- InGa₃AsSb₃ (R3m, rhombohedral): PET-OMat-S (machine-learned potential) (remark: without LO-TO splitting) highest-frequency Γ mode without LO–TO splitting 235 cm-1
- ordered Rb₂S₀.₅Se₀.₅ (R3̄m, rhombohedral): r2SCAN (remark: without LO-TO splitting) highest-frequency Γ mode without LO–TO splitting 163 cm-1
- Nb₂IrCo₃ (R3̄m, rhombohedral): r2SCAN (remark: without LO-TO splitting) highest-frequency Γ mode without LO–TO splitting 344 cm-1
- ordered Ga₀.₅Al₀.₅As (P3m1, trigonal), +0.5% biaxial strain in the (0001) plane: r2SCAN (remark: without LO-TO splitting) highest-frequency Γ mode without LO–TO splitting 358 cm-1
- Lu₂RuAgC (P4/mmm, tetragonal): SevenNet-0 (machine-learned potential) (remark: without LO-TO splitting) highest-frequency Γ mode without LO–TO splitting 659 cm-1
- hexagonal-diamond Ge (P6₃/mmc, hexagonal), -1.2% biaxial strain in the (11-20) plane: vdW-DF3-opt2 (remark: without LO-TO splitting) highest-frequency Γ mode without LO–TO splitting 291 cm-1 [experimental value: unstrained Ge (4-layer polytype, P63/mmc): highest zone-centre phonon 299 cm⁻¹ (powder, Raman)]
- RuO₂ (P4₂/mnm, tetragonal): PBEsol (remark: without LO-TO splitting) highest-frequency Γ mode without LO–TO splitting 715 cm-1 [experimental value: highest zone-centre phonon 715 cm⁻¹ (rutile, B2g, highest of Raman-active modes only, Raman scattering)]
- MoW2Ru9 (P-3m1): HSE06 (remark: without LO-TO splitting) highest-frequency Γ mode without LO–TO splitting 234 cm-1
- InGaB₂As₄ (Amm2, orthorhombic): HSE06 (remark: without LO-TO splitting) highest-frequency Γ mode without LO–TO splitting 615 cm-1
- SrH₂SnO₂BrCl (Cm, monoclinic): r2SCAN (remark: without LO-TO splitting) highest-frequency Γ mode without LO–TO splitting 3737 cm-1
- Zn2SnS2Se (P3m1): LDA (remark: without LO-TO splitting) highest-frequency Γ mode without LO–TO splitting 361 cm-1
- AsFCl2 (Cm), at 1.5 GPa: rVV10 (remark: without LO-TO splitting) highest-frequency Γ mode without LO–TO splitting 477 cm-1
- Ti₃WAl₂ (P3̄m1, trigonal): EAM (force field) (remark: without LO-TO splitting) highest-frequency Γ mode without LO–TO splitting 276 cm-1
- Ag₂GaAlO₄ (I4̄, tetragonal): PBEsol (remark: without LO-TO splitting) highest-frequency Γ mode without LO–TO splitting 755 cm-1
- CuNiSn (P4₂/mmc, tetragonal): HSE06 (remark: without LO-TO splitting) highest-frequency Γ mode without LO–TO splitting 270 cm-1
- Sr2In2Si2PN5 (P1): r2SCAN (remark: without LO-TO splitting) highest-frequency Γ mode without LO–TO splitting 899 cm-1
- CsKNaSb (P3̄m1, trigonal), -4.5% uniaxial strain along [11-20]: HSE06 (remark: without LO-TO splitting) highest-frequency Γ mode without LO–TO splitting 167 cm-1
- MgS₂O₆ (R3, rhombohedral): SevenNet-0+D3(BJ) (machine-learned potential) (remark: without LO-TO splitting) highest-frequency Γ mode without LO–TO splitting 1161 cm-1
- SrPd2In (P63/mmc), +1% uniaxial strain along [11-20]: HSE06 (remark: without LO-TO splitting) highest-frequency Γ mode without LO–TO splitting 176 cm-1
- Cs₄SiGeS₆ (Cm, monoclinic), at 2 GPa: PBEsol (remark: without LO-TO splitting) highest-frequency Γ mode without LO–TO splitting 585 cm-1
- ZnCd₃Zr₄Bi₄ (I4mm, tetragonal): r2SCAN (remark: without LO-TO splitting) highest-frequency Γ mode without LO–TO splitting 216 cm-1
- CsPbSb (R3m, rhombohedral): LDA (remark: without LO-TO splitting) highest-frequency Γ mode without LO–TO splitting 146 cm-1
- CaZn (Cmcm, orthorhombic): MACE-MPA-0 (machine-learned potential) (remark: without LO-TO splitting) highest-frequency Γ mode without LO–TO splitting 164 cm-1
- NaInSnF6 (P312): HSE06 (remark: without LO-TO splitting) highest-frequency Γ mode without LO–TO splitting 555 cm-1
- MgZn₄SSe₄ (I4̄m2, tetragonal), on the lattice of CdZn4SSe4: PET-OMAD-S+D3(BJ) (machine-learned potential) (remark: without LO-TO splitting) highest-frequency Γ mode without LO–TO splitting 347 cm-1
- NaSbO₂ (C2/c, monoclinic): MACE-MPA-0+D3(BJ) (machine-learned potential) (remark: doubtful: it relaxed to a cell whose proportions differ from the given one's by over 8%; without LO-TO splitting) highest-frequency Γ mode without LO–TO splitting 557 cm-1
- Zr₂TiS₃H₃Br₃ (Cm, monoclinic): rVV10 (remark: without LO-TO splitting) highest-frequency Γ mode without LO–TO splitting 1267 cm-1
- VCu2 (Immm): PBEsol (remark: without LO-TO splitting) highest-frequency Γ mode without LO–TO splitting 266 cm-1
- K2NiF4-type Sr₂TiO₄: PET-OMAD-S (machine-learned potential) (remark: without LO-TO splitting) highest-frequency Γ mode without LO–TO splitting 542 cm-1 [experimental value: highest zone-centre phonon 578 cm⁻¹ (powder, Raman)]
- AgCuBi₂Se₄ (I4̄, tetragonal), at 4 GPa: r2SCAN (remark: without LO-TO splitting) highest-frequency Γ mode without LO–TO splitting 211 cm-1
- HgZn₃Se₂Te₂ (P3m1, trigonal), +3% uniaxial strain along [11-20], other dimensions held: Stillinger-Weber (force field) (remark: without LO-TO splitting) highest-frequency Γ mode without LO–TO splitting 307 cm-1
- Zr₂N (I4₁/amd, tetragonal): r2SCAN (remark: without LO-TO splitting) highest-frequency Γ mode without LO–TO splitting 516 cm-1